DFT results

With SCAN, we obtain for a slab cut parallel to the (010) plane of YScInN3 (approximately 7 Å thick, indexed in the ordered unit cell, with Ga on the outermost Y sites) an ionization energy of 4.83 eV.
With HSEsol, we obtain for a (0001) slab of Te (space group P3_121) (6.0-Å-thick slab) a calculated energy gap of 0.53 eV. As measured, bulk Te (P3121) has a band gap of 0.33 eV (0 K).
Calculations on W substituting for Ti in ordered Zr0.5Ti0.5N (space group R-3m) (1/7 substitution) with r2SCAN yield a DOS near E_F (about ±0.4 eV) of 0.401 states/eV per atom.
With PBEsol, we obtain for Ru substituting for Co (site 2 of 3) in Co3Cu2 (space group P-3m1) (5.56% Ru doping) a DOS near E_F (about ±0.4 eV) of 0.834 states/eV per atom, a spin polarisation in the vicinity of the Fermi level of -29.10 %, a net spin magnetisation per cell of 25.33 μ_B and a largest single-site spin moment (m_max) of 1.614 μ_B.
Calculations on Ag4LiZn3 (space group Im-3m) with LDA (remark: doubtful: it includes the strain energy of another functional's geometry) yield a ΔE_mix vs. Pm-3m AgZn and Pm-3m AgLi of -38.09 meV atom⁻¹.
With r²SCAN+D3(BJ), we obtain for a neutral S monovacancy (next to 1 Hf and 2 Ti) in Hf2TiS6 (space group C2/m) (27-atom supercell) a mean outward NN displacement Δr around the defect of 0.339 angstrom and a displacement d_max of the most displaced host atom of 0.361 angstrom.
Calculations on a neutral C monovacancy in Sc3C2F (space group P-3m1) (24-atom supercell) with PBEsol (remark: doubtful) yield a net spin magnetisation per cell of 0.308 μ_B and a largest single-site spin moment (m_max) of 0.029 μ_B.
Calculations on a (010) slab of TaWN2 (space group Cm) (4.5-Å-thick slab) with PBEsol yield a mean nearest-neighbor separation of 1.965 angstrom, a film thickness t from the outermost nuclear positions of 3.630 angstrom and a smallest interatomic separation of 1.901 angstrom.
Calculations on a (10-10) slab of wurtzite InAs (space group P6_3mc) (3.8-Å-thick slab) with HSE06 yield a calculated energy gap of 1.98 eV. Measurements on InAs (wurtzite, P63mc) find a band gap of 0.48 eV (nanostructure, 10 K, polarized photocurrent spectroscopy).
Calculations on a neutral Zr monovacancy in ordered Zr0.5Ti0.5S2 (space group P-3m1) (biaxially strained by +1% in the (0001) plane, cell of 24 atoms) with LDA (remark: doubtful: the moment doesn't fit the electron count, so bands are partly filled on this k-mesh) yield a net spin magnetisation per cell of 1.801 μ_B and a largest single-site spin moment (m_max) of 0.301 μ_B.
With HSE06, we obtain for a (110) film of YScN2 (about 10 Å thick ({100} on the underlying cubic axes)) a calculated energy gap of 1.14 eV.
With PET-MAD-S 1.6 (machine-learned potential), we obtain for ordered Ta0.25Nb0.75N (space group Imm2) (remark: without LO-TO splitting) a highest-frequency Γ mode without LO–TO splitting of 774 1/cm.
Calculations on a (100) slab of Au9HgSn2 (space group C2) (8.7-Å-thick slab) with r2SCAN yield a DOS near E_F (about ±0.2 eV) of 0.280 states/eV per atom.
With HSEsol, we obtain for a neutral Ge vacancy (site 4 of 5) in SiGe5N8 (space group Pm) (28-atom cell) a calculated widest band gap in the vicinity of the Fermi level of 1.562 eV, a calculated HOMO-LUMO gap of 0.000 eV, a net spin magnetisation per cell of 4 μ_B and a largest single-site spin moment (m_max) of 0.802 μ_B.
Calculations on Sc substituting for Mo in 2H-MoS2 (space group P6_3/mmc) (1/8 substitution) with PBE0 (remark: doubtful: the moment doesn't fit the electron count, so bands are partly filled on this k-mesh) yield a calculated HOMO-LUMO gap of 0.000 eV, a net spin magnetisation per cell of 2.5 μ_B and a largest single-site spin moment (m_max) of 0.538 μ_B.
With PET-OMAD-S (machine-learned potential), we obtain for a neutral Ta-on-Nb antisite in Ta2NbN3 (space group P-6) (36-atom supercell, referenced to the pure elements) a formation enthalpy of -0.08 eV.
With PBE, we obtain for RuCuAl4 (space group P21/m) a DOS near E_F (about ±0.4 eV) of 0.409 states/eV per atom.
With LDA, we obtain for CrSBr (space group Pmmn) a volume per atom of 20.9 Å^3/atom.
Calculations on the (100) surface of PrNi2B2C (space group I4/mmm) (3.6 Å film) with PBEsol yield a DOS near E_F (about ±0.2 eV) of 1.623 states/eV per atom, a spin polarisation in the vicinity of the Fermi level of 69.69 % and a largest single-site spin moment (m_max) of 1.928 μ_B.
Calculations on a (100) slab of Y2AlSi2 (space group Immm) (6.1-Å-thick slab) with PBEsol yield a mean nearest-neighbor separation of 2.668 angstrom, a film thickness t from the outermost nuclear positions of 4.097 angstrom and a smallest interatomic separation of 2.404 angstrom.
With PET-OMat-S+D3(BJ) (machine-learned potential), we obtain for a sheet of In2GaSe3 (space group Cm) (1 layer) a formation enthalpy of -0.43 eV atom⁻¹.
Calculations on Ti3CrN4 (space group P4/mmm) with PBEsol yield a DOS near E_F (about ±0.4 eV) of 0.447 states/eV per atom, a spin polarisation in the vicinity of the Fermi level of 9.12 % and a largest single-site spin moment (m_max) of 2.137 μ_B.
Calculations on a (11-20) slab of ordered AlP0.5As0.5 (space group R3m) (7.9-Å-thick slab) with PBE+D3 yield an ionization energy of 5.51 eV.
With PBEsol, we obtain for Rb4GeS4 (space group P-43m) a volume per atom of 31.4 Å^3/atom.